Compound  Symmetry  System  Method  Remark  Result  measured
tetragonal Hg₂Cu₂N  P4/mmm, tetragonal  -  DFT-LDA  doubtful: it relaxed to a cell whose proportions differ from the given one's by over 8%  density of states within about 0.2 eV of the Fermi level 0.267 states/eV per atom  -
monoclinic ZrHfIn₄Si₂O₁₄  Cm, monoclinic  -  SevenNet-l3i5 (machine-learned potential)  without LO-TO splitting  highest zone-center phonon frequency 990 cm⁻¹  -
orthorhombic MnZr₃Hf₄  Pmm2, orthorhombic  -  MACE-MPA-0 (machine-learned potential)  -  formation energy 0.1 eV per atom  -
B2 AuCs  -  at 6 GPa  PBE+D3(BJ)  -  volume 29 Å³ per atom  AuCs (Pm-3m) at ambient pressure: volume 38.71 Å³/atom (diffraction)
tetragonal CuBa₂Tl₂O₆  I4/mmm, tetragonal  -  PET-OMAD-S (machine-learned potential)  -  volume 16 Å³ per atom  CuBa2Tl2O6 (Cmce): volume 15.87 Å³/atom (diffraction)
cubic ZnFe₅O₈  F4̄3m, cubic  -1.2% uniaxial strain along [110]  DFT (PBE)  -  largest spin moment on one atom 3.816 μB; energy relative to the unstrained cell 0.855 meV/atom; uniaxial stress, positive in tension -1.973 GPa  -
rhombohedral WTiAg₂S₆  R3, rhombohedral  on the lattice of Ag2HfWS6  DFT (PBE)  -  mean electron effective mass 0.71 electron masses  -
CsCl-type AlRu  -  +2.4% biaxial strain in the (001) plane  DFT (PBEsol)  without LO-TO splitting  highest zone-center phonon frequency 308 cm⁻¹  -